## tetragonal Hf2SnPbO6 [P4/mmm], under an applied pressure of 3 GPa
HSE06@PBE results
computed E_g^dir: 3.053 eV

## tetragonal MnTiLa2O6 [P4/mmm]
PBE results
density of states within about 0.2 eV of the Fermi energy: 0.322 states/eV per atom
DOS spin polarization near E_F: -36.74 %
largest local spin magnetic moment μ_spin: 2.981 Bohr magnetons

## FeSe, sheet
PBE results
remark: doubtful
work function Φ: 4.36 eV

## orthorhombic ordered AlP0.5As0.5 [Ima2]
PBEsol results
electron band mass: 0.30 m_0

## tetragonal ordered Ta0.5Nb0.5Ru [P4/mmm]
PBEsol results
enthalpy of formation: -0.23 eV per atom

## rhombohedral Al2Ru4NbTi [R-3m]
PET-OMat-S (machine-learned potential) results
remark: without LO-TO splitting
highest-frequency Γ mode without LO–TO splitting: 306 cm^-1

## rhombohedral PbGeAs2 [R3m], at the lattice parameters of PbSiAs2
PBEsol+D3(BJ) results
density of states within about 0.2 eV of the Fermi energy: 0.421 states/eV per atom
average Fermi velocity: 6.832 10⁵ m/s

## HfZr3O8 [P2]
SevenNet-0 (machine-learned potential) results
cell volume per atom: 12.8 A^3/atom

## Cs2PbGeI6 [P4/mmm]
PBE results
unit-cell parameter a: 6.242 Å
c-axis lattice parameter: 12.40 Å
crystal density: 4.492 g cm⁻³
mean nearest-neighbour distance: 3.307 Å
distance from germanium to the closest atom in its first coordination shell: 2.963 Å
distance from Ge to its farthest first-shell neighbor: 3.121 Å

## trigonal MoWSTe3 [P3m1], biaxially strained by -1.2% in the (0001) plane
LDA results
m_h* (harmonic average over directions): 1.371 m_0

## monoclinic GeSn3S5Se3 [Pm], +1.6% biaxial strain in (001), no Poisson relaxation
r2SCAN results
electron band mass: 0.51 m_0

## trigonal Ge2SbScTe5 [P3m1]
rev-vdW-DF2 results
cell volume per atom: 29.2 A^3/atom

## orthorhombic SnZr2HfO8 [Pmm2]
PBE results
remark: doubtful: it includes the strain energy of another functional's geometry
enthalpy of formation: -2.92 eV per atom

## rhombohedral SnMgN2 [R3m]
PBEsol results
lowest zone-centre optic mode frequency (negative when imaginary): 118.8 cm^-1

## tetragonal AlGaCu2Se4 [I-4], uniaxial strain ∥ [001]: -1%
MACE-MPA-0 (machine-learned potential) results
cell volume per atom: 22.4 A^3/atom

## PbCdSe2 [P4/mmm]
rVV10 results
computed E_gap: 0.00 eV

## orthorhombic AlGaCu [Fmmm], biaxially strained by -1.5% in the (001) plane
PBEsol results
cell volume per atom: 14.4 A^3/atom

## tetragonal SnPbCs2Br6 [P4/mmm], uniaxial strain ∥ [100]: +3.6%
PBE results
ΔE vs. the undeformed cell: 5.937 meV atom⁻¹
tension-positive uniaxial stress: 1.204 GPa

## trigonal Zn3SeTe2 [P-3m1]
PET-OMAD-S (machine-learned potential) results
Voigt–Reuss–Hill shear modulus: 27.50 GPa
Young's modulus (Voigt–Reuss–Hill average): 72.32 GPa
elastic modulus C11: 96.53 GPa
elastic modulus C12: 46.53 GPa
elastic modulus C13: 50.15 GPa
elastic modulus C33: 98.78 GPa

## inverse perovskite PbBa3O [Pm-3m], biaxially strained by -2.4% in the (001) plane
PBE+D3(BJ) results
ΔE vs. the undeformed cell: 10.66 meV atom⁻¹
⟨σ_∥⟩ (tension positive): -2.228 GPa

## tetragonal PbSiGe2 [P-4m2], uniaxial strain ∥ [110]: -2%
PBEsol results
unit-cell parameter a: 4.124 Å
c-axis lattice parameter: 24.18 Å
crystal density: 6.150 g cm⁻³
mean nearest-neighbour distance: 2.515 Å
distance from germanium to the closest atom in its first coordination shell: 2.440 Å
distance from Ge to its farthest first-shell neighbor: 2.687 Å

## chalcopyrite GaCuTe2
PBEsol+D3(BJ) results
computed E_gap: 0.36 eV
lab value: band gap = 1.23 eV (chalcopyrite)

## AlScO3 perovskite [Pnma], biaxially strained by -1.2% in the (001) plane
PET-MAD-S 1.6 (machine-learned potential) results
cell volume per atom: 9.2 A^3/atom
lab value: unstrained AlScO3 (Pnma): volume = 9.30 Å³/atom (diffraction)

## tetragonal SnPbSr2O6 [P4/mmm], under an applied pressure of 2.5 GPa
PBEsol results
cell volume per atom: 14.0 A^3/atom

## tetragonal MnSc2S4Cl2 [I4/mmm], under +1.5% shear between [110] and [001]
PBE results
remark: doubtful: the average over energy may be far from the value at the Fermi level itself, and can even change the other way
DOS spin polarization near E_F: 93.76 %

## trigonal Te [P3121], -1% uniaxial strain along [11-20]
PBE+D3(BJ) results
remark: without LO-TO splitting
highest-frequency Γ mode without LO–TO splitting: 127 cm^-1
lab value: unstrained Te (P3221): highest zone-centre phonon = 142 cm⁻¹ (Raman)

## Na2CO3 [C2/m], +1.5% biaxial strain in the (001) plane
PET-OMat-S+D3(BJ) (machine-learned potential) results
cell volume per atom: 11.6 A^3/atom
lab value: unstrained Na2CO3 (C2/m): volume = 11.39 Å³/atom (110 K, diffraction)

## Mg3Zn2S5 [I4/mmm], at 20 GPa
vdW-DF-cx results
computed E_gap: 1.02 eV

## YSc3AlN5 [Cm]
PBEsol results
enthalpy of formation: -1.78 eV per atom

## ScZnAlO4 [R3m], +1% biaxial strain in the (0001) plane
rigid-ion Morse (force field) results
lowest zone-centre optic mode frequency (negative when imaginary): 132.6 cm^-1

## tetragonal Sn3CuO4 [P4mm], biaxially strained by +2% in the (001) plane
r2SCAN+rVV10 results
unit-cell parameter a: 3.879 Å
c-axis lattice parameter: 8.807 Å
crystal density: 6.062 g cm⁻³
mean nearest-neighbour distance: 2.137 Å
distance from copper to the closest atom in its first coordination shell: 1.964 Å
distance from Cu to its farthest first-shell neighbor: 1.964 Å

## hexagonal MgAg7 [P-6m2]
PET-OMat-S (machine-learned potential) results
remark: without LO-TO splitting
highest-frequency Γ mode without LO–TO splitting: 208 cm^-1